| Formula | Symmetry | System | lab value | Theory | Remark | Result |
|---|---|---|---|---|---|---|
| molybdenum aluminum antimonide (Mo2AlSb3) | #115 | - | - | rSCAN | - | density of states within about 0.2 eV of the Fermi level 0.366 states/eV per atom; spin polarisation near the Fermi level 45.25 %; largest spin moment on one atom 0.774 μB |
| BaSrFe2C6 | Fm-3m | - | - | WC | - | density of states within about 0.2 eV of the Fermi level 0.860 states/eV per atom; spin polarisation near the Fermi level 32.98 %; largest spin moment on one atom 0.931 μB |
| AgBSe2 | I-42d | - | - | HSE06 | - | volume 19 Å³ per atom |
| lithium barium iridium hydride (LiBaIrH6) | #216 | - | - | revTPSS | - | mean electron effective mass 0.63 electron masses |
| Cd-Pt-In-Al compound Cd4Pt2InAl | #187 | cell parameters taken from Mg4Pt2InAl | - | SG4 | - | density of states within about 0.2 eV of the Fermi level 0.235 states/eV per atom |
| Ca3Al | Pm-3m | - | - | PBEsol | without LO-TO splitting | highest zone-center phonon frequency 219 cm⁻¹ |
| BeCd2ZnS4 | R3m | - | - | PBEsol | without LO-TO splitting | highest zone-center phonon frequency 602 cm⁻¹ |
| AcSCl | F-43m | +1% biaxial strain in the (111) plane, other dimensions held | - | PET-OMat-S (machine-learned potential) | - | energy relative to the unstrained cell 2.190 meV/atom; mean in-plane stress, positive in tension 1.160 GPa |
| Ca2SF2 | #164 | - | - | vdW-DF2 | - | volume 18 Å³ per atom |
| Rh3Sn | Pm-3m | - | - | TPSS | - | density of states within about 0.2 eV of the Fermi level 1.000 states/eV per atom; mean Fermi velocity 3.322 10⁵ m/s |
| zinc indium tin oxide (ZnIn2SnO6) | #146 | uniaxial [0001] strain of +2.4%, laterally clamped | - | PBEsol | - | energy relative to the unstrained cell 4.350 meV/atom; uniaxial stress, positive in tension 4.747 GPa |
| Nb-W-Ni-Al compound Nb3WNi2Al6 | #160 | - | - | r2SCAN | - | density of states within about 0.4 eV of the Fermi level 0.435 states/eV per atom; highest zone-centre vibration of the computed cell 558.5 cm⁻¹; energy of mixing from W2NiAl3 and Nb2NiAl3 in the R-3m structure -13.05 meV/atom |
| TiPS | P4/nmm | on the lattice of ZrPS | - | SCAN | - | density of states within about 0.2 eV of the Fermi level 0.425 states/eV per atom |
| magnesium cadmium zinc sulfide (Mg2CdZnS4) | #8 | - | - | MACE-MPA-0 (machine-learned potential) | - | lowest optical phonon at the zone centre (negative if imaginary) 52.37 cm⁻¹ |
| Mn3Ga2Al | Cmmm | +1.5% shear strain between [010] and [001] | - | mBEEF | - | net magnetic moment 1.4 μB per atom |
| Zr-Ga-Zn compound ZrGaZn2 | #139 | - | - | PET-OMAD-S (machine-learned potential) | - | elastic constant C44 15.98 GPa; Poisson's ratio (Hill average) 0.373; longitudinal speed of sound in a polycrystal 4.172 km/s; transverse speed of sound in a polycrystal 1.877 km/s; elastic Debye temperature 247.5 K |
| 8H-ZnS | P63mc | - | volume 19.71 Å³/atom (8-layer polytype, diffraction) | optPBE-vdW | - | volume 20 Å³ per atom |
| strontium lead telluride (SrPb5Te6) | #12 | +4.5% (010) biaxial strain, out-of-plane dimension fixed | - | r2SCAN | - | energy relative to the unstrained cell 37.95 meV/atom; mean in-plane stress, positive in tension 3.392 GPa |
| Hf-Co-Cu compound HfCo2Cu | #123 | - | - | rVV10 | - | formation energy -0.2 eV per atom |
| Ru3As10P2 | #2 | - | - | SevenNet-l3i5 (machine-learned potential) | - | volume 19 Å³ per atom |
| Sc-Hf-Zn compound Sc2HfZn | #123 | - | - | PET-MAD-S 1.6 (machine-learned potential) | - | shear modulus (Hill average) 38.94 GPa; Young's modulus (Hill average) 98.39 GPa; elastic constant C11 119.6 GPa; elastic constant C12 36.84 GPa; elastic constant C13 52.49 GPa; elastic constant C33 101.1 GPa |
| perovskite potassium tantalate | - | relaxed from Pm-3m | volume 12.69 Å³/atom (298 K, diffraction) | r2SCAN | - | volume 13 Å³ per atom |
| Ca2C4N4Se3S | P1 | - | - | HSE06 | - | theoretical band gap 4.1 eV |
| NiCu3Al4 | P4/mmm | - | - | SOGGA | - | density of states within about 0.2 eV of the Fermi level 0.235 states/eV per atom |